Calculated properties

Task: estimate the r²SCAN+rVV10 result for SrLaAsTe (R3m).
Answer: cell volume per atom 33 Å^3/atom

Q: What does r2SCAN give for Cu11S9 (R3m, rhombohedral)?
A: The cell volume per atom is 16 Å^3/atom.

Q: What does r2SCAN give for Pb(CO3)2 (R-3)?
A: The cell volume per atom is 13 Å^3/atom.

Task: estimate the r2SCAN result for TlZr4O2N3 (R-3m, rhombohedral).
Answer: cell volume per atom 14 Å^3/atom

Q: What does HSE06 give for ZrRu3C (Pm-3m, cubic)?
A: The cell volume per atom is 13 Å^3/atom.

Q: What does r2SCAN give for Lu3YO6 (Ia-3, cubic)?
A: The cell volume per atom is 14 Å^3/atom.

Task: estimate the HSE06 result for Tb7BiO12 (Pcca, orthorhombic).
Answer: cell volume per atom 15 Å^3/atom

Task: estimate the r2SCAN result for LaNi2Ga (Pmma).
Answer: cell volume per atom 18 Å^3/atom

Q: What does r2SCAN give for Pd3Sn2Ge (P21/c, monoclinic)?
A: The cell volume per atom is 18 Å^3/atom.

Q: What does r2SCAN give for Ti5Ta2Si2N10 (P-3m1)?
A: The cell volume per atom is 10 Å^3/atom.

Task: estimate the HSE06+D3 result for TiBrCl (R3m, rhombohedral).
Answer: cell volume per atom 24 Å^3/atom

Task: estimate the r2SCAN result for MoRe7Al4 (P2/m, monoclinic).
Answer: cell volume per atom 14 Å^3/atom

Q: What does r2SCAN give for Sr4TcO6 (R-3c, rhombohedral)?
A: The cell volume per atom is 15 Å^3/atom.

Q: What does r²SCAN+rVV10 give for Cs2InAsTe (Pmna, orthorhombic)?
A: The cell volume per atom is 42 Å^3/atom.

Q: What does r2SCAN give for Al3O4 (C2, monoclinic)?
A: The cell volume per atom is 9 Å^3/atom.

In the lab, LuCoO3 (Pnma) shows a volume of 10.01 Å³/atom (diffraction).
Q: What does r2SCAN give for LuCoO3 perovskite (Pnma)?
A: The cell volume per atom is 10 Å^3/atom.

Task: estimate the r2SCAN result for Cs2ZrTe3O12 (R-3m).
Answer: cell volume per atom 15 Å^3/atom

Q: What does r²SCAN+rVV10 give for CoGa2 (Fddd, orthorhombic)?
A: The cell volume per atom is 13 Å^3/atom.

Q: What does r2SCAN give for CoIr2 (P-3m1, trigonal)?
A: The cell volume per atom is 13 Å^3/atom.

Q: What does r²SCAN+rVV10 give for BaSrCuH4F (Ama2, orthorhombic)?
A: The cell volume per atom is 15 Å^3/atom.

Task: estimate the r²SCAN+rVV10 result for Li2MgGeSe4 (P21, monoclinic).
Answer: cell volume per atom 24 Å^3/atom

Q: What does r2SCAN give for Pd3Hg7 (Immm)?
A: The cell volume per atom is 22 Å^3/atom.

Task: estimate the r2SCAN result for SnB2O5 (P21/c).
Answer: cell volume per atom 8 Å^3/atom

Q: What does r2SCAN give for La23GdO32Cl8 (P4mm, tetragonal)?
A: The cell volume per atom is 19 Å^3/atom.

Experiment gives WO2 (P21/c) a volume of 11.09 Å³/atom (diffraction).
Q: What does r2SCAN give for high-pressure orthorhombic WO2?
A: The cell volume per atom is 11 Å^3/atom.

Q: What does r2SCAN give for Ti5Ga2C3 (R-3m, rhombohedral)?
A: The cell volume per atom is 13 Å^3/atom.

Q: What does HSE06 give for Mg2ZnO3 (Cmcm, orthorhombic)?
A: The cell volume per atom is 9 Å^3/atom.

Task: estimate the PBEsol result for Bi2Se (P-3m1, trigonal).
Answer: cell volume per atom 31 Å^3/atom

Task: estimate the r2SCAN result for ordered Mg0.5Zn0.5Se (Pmc21, orthorhombic).
Answer: cell volume per atom 25 Å^3/atom

Task: estimate the r²SCAN+U+rVV10 result for CuCrO4 (P-1).
Answer: cell volume per atom 12 Å^3/atom

Task: estimate the r²SCAN+U result for Mg8FeMo15O32 (R-3m, rhombohedral).
Answer: cell volume per atom 12 Å^3/atom

Q: What does r2SCAN give for LaZr3C2N2 (R-3m)?
A: The cell volume per atom is 14 Å^3/atom.